Ba2ZnWO6 (Fm-3m): calculated and measured properties

Static dielectric constant: calculated: LDA 29.6; B3LYP 48; revPBE 53.1; r²SCAN 31.85; GGA-PBEsol 30.74; HSE06 36.5; revPBE+D3 34.2; r2SCANh 31.3; r2SCAN0 30.4; PBE+D3 34.5; r2SCAN+rVV10 28.8; GGA-PBE 42.1; PBE0 35.6; BLYP 60.8 | experiment: 29.1 (ceramic, at 6.8 GHz, sintered at 1330 C); 28.1 (ceramic, at 8 GHz, sintered at 1340 C)
Lattice constant a: calculated: r²SCAN 8.138 Å; SCAN 8.11 Å; GGA-PBE 8.198 Å; LAK 8.201 Å; vdW-DF3-opt2 8.124 Å; revTPSS 8.125 Å; PBE0 8.121 Å; revPBE 8.262 Å; r2SCAN+D3 8.1 Å; LDA 7.996 Å; AM05 8.098 Å; HSE06+D3 8.044 Å; HSE06 8.12 Å; PBE+D3 8.14 Å | experiment: 8.122 Å (experimental value quoted from Iwakura et al.); 8.118 Å (diffraction)
Volume: calculated: BEEF-vdW 13.93 Å³/atom; SevenNet-l3i5 (machine-learned potential) 14.07 Å³/atom; PET-MAD-S 1.6+D3(BJ) (machine-learned potential) 13.27 Å³/atom; r²SCAN 13.43 Å³/atom; MS2 13.3 Å³/atom; optB88-vdW 13.6 Å³/atom; LDA+U 12.8 Å³/atom; PBE+D3 13.48 Å³/atom; PET-OMAD-S (machine-learned potential) 13.27 Å³/atom; GGA-PBEsol 13.23 Å³/atom; GGA-PBE 13.77 Å³/atom; HSE06 13.39 Å³/atom; LDA 12.81 Å³/atom; vdW-DF-cx 13.27 Å³/atom | experiment: 13.37 Å³/atom (diffraction)
Highest zone-center phonon (calculated without LO-TO splitting): calculated: HSE06 837 cm⁻¹; r2SCAN0 856 cm⁻¹; r2SCANh 831 cm⁻¹; MACE-MPA-0 (machine-learned potential) 776.2 cm⁻¹; PET-OMAD-S (machine-learned potential) 803.1 cm⁻¹; GGA-PBEsol 809.6 cm⁻¹; r²SCAN 813.4 cm⁻¹; BEEF-vdW 773.2 cm⁻¹ | experiment: 822 cm⁻¹ (powder, Raman)